| crystal | space group | theory | remark | calculated bandgap energy [eV] | experimental value |
|---|---|---|---|---|---|
| delafossite CuScO2 | R-3m | an optimally tuned hybrid with spin-orbit coupling | - | 4.06 | optical gap = 3.88 eV (3-layer polytype, powder, UV-vis absorption spectra) |
| InNbO₄ | P2/c, #13 | hybrid DFT (HSE06) | - | 4.81 | - |
| chalcopyrite In₀.₅Ga₀.₅P | I4̄2d, #122 | an optimally tuned hybrid with spin-orbit coupling | - | 2.02 | In0.5Ga0.5P (alloy, F-43m): band gap = 1.85 eV (direct) |
| Ba4CaTi5O15 | P4/mmm | hybrid DFT (HSE06) | - | 3.20 | - |
| Ta₃N₅ | Cmcm, #63 | hybrid DFT (HSE06) | - | 2.27 | - |
| Ho₃ScO₆ | R3̄, #148 | DD-r2SCANH | 4f levels left out | 7.23 | - |
| SbAsTeSe₂ | R3m, #160 | r2SCAN+rVV10 | - | 0.28 | - |
| BiWSbO6 | C2 | hybrid DFT (HSE06) | - | 3.35 | - |
| Sc₂GeO₅ | C2/c, #15 | hybrid DFT (HSE06) | - | 6.11 | - |
| BiInO3 | Pna21 | r2SCANh | - | 4.19 | - |
| ordered In₀.₂₅Ga₀.₇₅Te | P6₃mc, #186 | hybrid DFT (HSE06) | - | 0.91 | - |
| PrSi₂ | I4₁/amd, #141 | DFT (r2SCAN) | 4f levels left out | 0.00 | band gap = 0 eV (tetragonal, metallic, no gap) |